First-principles data

* rhombohedral YTiN2 (space group R-3m): PET-OMat-S (machine-learned potential) cell volume per atom 11.8 Å³/atom
* Ca10CuAg (space group I4/mmm): DFT (PBEsol) cell volume per atom 34.1 Å³/atom
* tetragonal SrAgO2 (space group P4/mmm), -0.8% uniaxial strain along [001]: DFT (PBEsol) cell volume per atom 14.4 Å³/atom
* orthorhombic Ca2Cd2AsS2Cl (space group Imm2): WC cell volume per atom 23.4 Å³/atom
* monoclinic YNaO2 (space group C2/m): r2SCAN+D3(BJ)-ATM cell volume per atom 13.6 Å³/atom; vs experimental value: YNaO2 (C2/c): volume 13.62 Å³/atom (diffraction)
* hexagonal CdHOBr (space group P63mc): SevenNet-0+D3(BJ) (machine-learned potential) cell volume per atom 16.5 Å³/atom
* AgNaCdSiS4 (space group I-4): DFT (PBEsol) cell volume per atom 22.6 Å³/atom
* tetragonal SrPdSi3 (space group I4mm): r2SCAN meta-GGA cell volume per atom 18.6 Å³/atom
* orthorhombic ordered TaAs0.5P0.5 (space group Imm2): DFT (PBEsol) cell volume per atom 16.2 Å³/atom
* orthorhombic MgGa (space group Cmcm): MS0 cell volume per atom 19.0 Å³/atom; vs experimental value: MgGa (I41/a): volume 19.16 Å³/atom (diffraction)
* CaZnGeS4 (space group I-4): vdW-DF-cx cell volume per atom 21.8 Å³/atom
* tetragonal Sr2Cu2ZnO2S2 (space group I4/mmm): DFT (PBEsol) cell volume per atom 15.2 Å³/atom
* InAuSb2 (space group P-4m2): DFT (PBEsol) cell volume per atom 31.1 Å³/atom
* NaYS2 (space group R-3m): r2SCAN meta-GGA cell volume per atom 22.6 Å³/atom; vs experimental value: volume 22.49 Å³/atom (302 K, diffraction)
* trigonal calcium magnesium nitride (space group P-3m1), -2.25% uniaxial strain along [0001]: r2SCAN meta-GGA cell volume per atom 12.9 Å³/atom
* cubic Zn2PbO4 (space group Fd-3m): AM05 cell volume per atom 12.3 Å³/atom
* K2H2S (space group C2/c): DFT (PBEsol) cell volume per atom 19.6 Å³/atom
* tetragonal Hf2Ga (space group I4/mmm): r2SCAN meta-GGA cell volume per atom 19.7 Å³/atom; vs experimental value: Hf2Ga (I4/mcm): volume 19.74 Å³/atom (diffraction)
* W2SO5 (space group P4mm), +0.5% biaxial strain in the (110) plane: DFT (PBEsol) (remark: doubtful: it relaxed to a cell whose proportions differ from the given one's by over 8%) cell volume per atom 18.0 Å³/atom
* KNaS (space group P63/mmc): HSE06 hybrid DFT cell volume per atom 25.9 Å³/atom
* monoclinic InGaB2As3Sb (space group Cm): r2SCAN meta-GGA cell volume per atom 20.3 Å³/atom
* Ta2CrRuN2 (space group P4mm): DFT (PBEsol) cell volume per atom 11.3 Å³/atom
* orthorhombic WMo2 (space group Cmmm): PET-OMAD-S (machine-learned potential) cell volume per atom 15.5 Å³/atom
* trigonal CaMg2Bi2 (space group P-3m1), at 0.5 GPa: WC cell volume per atom 29.2 Å³/atom; vs experimental value: CaMg2Bi2 (P-3m1) at ambient pressure: volume 29.76 Å³/atom (diffraction)